Calculations on FeAlF5 (Immm) with MACE-MPA-0 (machine-learned potential) yield an atomic volume of 12 Å³/atom. As measured, it has a volume of 11.71 Å³/atom (diffraction).
Calculations on tetragonal BaTiO3 (P4mm) with DFT (PBEsol) yield an atomic volume of 13 Å³/atom. Experiment gives it a volume of 12.86 Å³/atom (diffraction).
Calculations on SiZr2TiO8 (C2/m) with MACE-MPA-0 (machine-learned potential) yield an incompressibility of 212 GPa.
With DFT-LDA, we obtain for monoclinic Cu2InAlO4 (C2/m) a unit-cell parameter a of 11.41 Å, a b lattice parameter of 3.023 Å, a c-axis lattice parameter of 5.378 Å, a crystallographic density Dx of 6.022 g/cm³, an average nearest-neighbor distance of 1.867 Å and a β (conventional cell) of 98.24 °.
Calculations on Ga2AlP3 (P3m1) with GW (G0W0 from PBE) yield a theoretical bandgap energy of 2.1 eV.
With r²SCAN+D3(BJ)-ATM, we obtain for rhombohedral Mg3CdSnSiO8 (R3m) a formation enthalpy of -2.5 eV per atom.
Calculations on a sheet of ZrSnTe4 with WC yield a work function φ of 5.2 eV.
With DFT (PBEsol), we obtain for monoclinic SnGeTi4O12 (C2) (remark: doubtful) a hole effective mass mh* harmonically averaged over directions of 3.111 m_e.